1. ScHf5N6 (space group C2/m), at 4 GPa: DFT (r2SCAN) lattice constant a 5.497 Å, lattice constant b 9.514 Å, lattice constant c 5.496 Å, density 12.52 g/cm³, mean distance to the nearest neighbour 2.238 Å, mean distance from the Hf site to its 6 nearest neighbours 2.242 Å
2. Hf2TiTe6 (space group C2/m): rev-vdW-DF2 lattice constant a 17.74 Å, lattice constant b 3.860 Å, lattice constant c 8.263 Å, density 7.242 g/cm³, mean distance to the nearest neighbour 2.829 Å, β of the conventional cell 108.4 °
3. C14H12N2O4 (space group P-1): r2SCAN+D3(BJ) lattice constant a 3.762 Å, lattice constant b 8.804 Å, lattice constant c 9.610 Å, density 1.543 g/cm³, mean distance to the nearest neighbour 1.133 Å; vs measured: a = 3.804, b = 8.874, c = 9.876 Å (single crystal, 150 K, single-crystal diffraction, on the paper's own axes)
4. C7H3ClN2O2 (space group P-1), at 6 GPa: r2SCAN+D3(BJ) lattice constant a 6.688 Å, lattice constant b 6.575 Å, lattice constant c 7.362 Å, density 2.091 g/cm³, mean distance to the nearest neighbour 1.218 Å, shortest distance from N to its first shell of neighbours 1.154 Å; vs measured: C7H3ClN2O2 (P-1): a = 7.226, b = 7.761, c = 7.797 Å (single crystal, 294 K, single-crystal X-ray diffraction, on the paper's own axes)